Calculated properties

| Crystal | Symmetry | Case | Theory | Remark | Result | lab value |
|---|---|---|---|---|---|---|
| ordered Mg₀.₅Cd₀.₅Ag | Fm-3m | - | GGA-PBEsol | - | ΔHf -0.19 eV/atom | - |
| nickel oxide (NiO) | R-3m | +3.6% shear, axes [1-100] and [0001] | GGA-PBEsol | - | maximum site-projected spin moment 1.261 μ_B; energy relative to the unstrained structure 3.620 meV per atom; stress in shear 3.669 GPa | unstrained NiO (rhombohedral, R-3m): ordered moment = 2 μB (for Ni, neutron diffraction) |
| LiBiV4O12 | P-1 | at 2.5 GPa | LDA+U | - | volume per atom 11.1 Å³/atom | - |
| hafnium nitride (HfN) | P6₃/mmc | - | GGA-PBEsol | doubtful | average band velocity magnitude at EF 6.654 10⁵ m/s | - |
| SnZnTe2 | - | sheet, -1.5% biaxial strain in its plane | PET-MAD-S 1.6 (machine-learned potential) | - | energy relative to the unstrained structure 3.629 meV per atom; average in-plane stress σ2D (+ tensile, − compressive) -0.997 N/m | - |
| LiInSe2 | Pna21 | -2% biaxial strain in the (010) plane | r2SCAN+rVV10 | - | average electron effective mass 0.25 m_e | - |
| Al₂GaInO₆ | Cm | +1.5% [001] uniaxial strain | HSE06@PBE | - | calculated minimum vertical band gap 4.529 eV | - |
| ordered Hg₀.₅Zn₀.₅Te | P-4m2 | -1.5% [110] uniaxial strain | GGA-PBEsol | without LO-TO splitting | highest phonon wavenumber at q = 0 (without LO–TO splitting) 176 cm^-1 | - |
| bismuth vanadate (BiVO₄) | P-4m2 | at a pressure of 20 GPa | GGA-PBE | - | volume per atom 10.2 Å³/atom | BiVO4 (Pbcn) at ambient pressure: volume = 13.51 Å³/atom (diffraction) |
| gold (Au) | - | - | optB86b-vdW | - | elastic constant C44 32.23 GPa; νH 0.435; longitudinal acoustic velocity (polycrystalline average) 3.168 km/s; polycrystalline transverse sound velocity 1.075 km/s; Debye temperature ΘD from the average sound velocity 140.2 K | C44 = 42 GPa (fcc), Poisson's ratio = 0.4269 (cubic, 298 K), longitudinal speed of sound = 3240 m/s (293 K, hard drawn), transverse speed of sound = 1.2 km/s (approximate), Debye temperature = 165 K (low-temperature value) |
| rutile FeF2 | P42/mnm | +0.5% uniaxial strain along [001] | SevenNet-0 (machine-learned potential) | without LO-TO splitting | highest phonon wavenumber at q = 0 (without LO–TO splitting) 367 cm^-1 | unstrained FeF2 (P42/mnm): highest zone-centre phonon = 496 cm⁻¹ (polarized Raman scattering at room temperature) |
| delta′-niobium nitride | - | - | GGA-PBEsol | - | wavenumber of the lowest-lying optical phonon at the Brillouin zone centre (negative if imaginary) 176.7 cm^-1 | - |
| SnSi₂Ge₃ | Imm2 | - | SevenNet-l3i5 (machine-learned potential) | without LO-TO splitting | highest phonon wavenumber at q = 0 (without LO–TO splitting) 343 cm^-1 | - |
| Zr₂P₂ClBr | - | isolated sheet | AM05 | doubtful: the gap is so narrow that the bands may be crossed or inverted | calculated energy gap 0.05 eV | - |
| VO | I4/mmm | +1.8% shear strain between [110] and [001] | MACE-MPA-0 (machine-learned potential) | - | energy relative to the unstrained structure 0.577 meV per atom; stress in shear 0.937 GPa | - |
| Al₃AsSb₂ | P3m1 | +3% (11-20) biaxial strain | PBE0 | doubtful: it includes the strain energy of another functional's geometry | energy relative to the unstrained structure 29.36 meV per atom | - |